Calculated properties

Crystal; Space group; Theory; Remark; Highest optical phonon frequency at Γ [cm⁻¹]; experiment
BaAu2GeSe3S; P1; r²SCAN+rVV10; without LO-TO splitting; 357; -
TlHgAsS3; Cmce; r²SCAN+rVV10; without LO-TO splitting; 383; -
yttrium monoaluminate; Pmc2_1; r2SCAN; without LO-TO splitting; 804; -
Ba3MnUS6; R-3c; r²SCAN+rVV10; without LO-TO splitting; 319; -
CuPdP2O7; C2/c; r2SCAN; without LO-TO splitting; 1192; -
Sr2NbVO6; C2/m; r²SCAN+U; without LO-TO splitting; 803; -
In2S3; Fddd; r2SCAN; without LO-TO splitting; 308; In2S3 (beta, I41/amd): highest zone-centre phonon 368 cm⁻¹ (300 K, Raman)
Hf2Se3S; P-3m1; r²SCAN+rVV10; without LO-TO splitting; 292; -
CdZnSeS; P3m1; r2SCAN; without LO-TO splitting; 297; -
cubic perovskite caesium calcium bromide; Pm-3m; r²SCAN+rVV10; without LO-TO splitting; 219; -
TaTeO5; P1; r2SCAN; without LO-TO splitting; 923; -
SrFe2O4; P2_1/m; r²SCAN+U; without LO-TO splitting; 579; -
ZnNbO3F; C2/m; r2SCAN; without LO-TO splitting; 951; -
CsGdS2; P6_3/mmc; r²SCAN+rVV10; without LO-TO splitting; 284; -
Na2NiV2O4F6·2H2O; P2_1/c; r²SCAN+U; without LO-TO splitting; 3631; -
Ag3VF8; C222; r2SCAN; "has imaginary modes; without LO-TO splitting"; 653; -
Na2Tm2B2TeO10; P2_1/c; r2SCAN; without LO-TO splitting; 1381; -
BaIBr; Pnma; r²SCAN+rVV10; without LO-TO splitting; 127; -
Nd2O2(O2); C2/m; r2SCAN; without LO-TO splitting; 864; -
SnO(SO4); C2/c; r2SCAN; without LO-TO splitting; 1156; -
Pb2VO2F5; P-1; r2SCAN; without LO-TO splitting; 930; -
La2InGe2; P4/mbm; r2SCAN; without LO-TO splitting; 217; -
strontium cobalt tungstate; P-1; r²SCAN+U; without LO-TO splitting; 842; Sr2CoWO6 (I4/m): highest zone-centre phonon 850 cm⁻¹ (powder, 295 K, unpolarised Raman scattering)
SrBr2·6H2O; P321; r²SCAN+rVV10; without LO-TO splitting; 3653; -